Calculated properties

InS (I4/mcm), under uniaxial strain of +0.75% in the [001] direction
functional: SevenNet-0 (machine-learned potential)
atomic volume: 26.2 Å³ per atom
experiment: unstrained InS (Pnnm): volume 23.29 Å³/atom (diffraction)

Sb2S3 (R-3m)
functional: SevenNet-l3i5+D3(BJ) (machine-learned potential)
atomic volume: 23.0 Å³ per atom
experiment: Sb2S3 (Pnma): volume 24.37 Å³/atom (diffraction)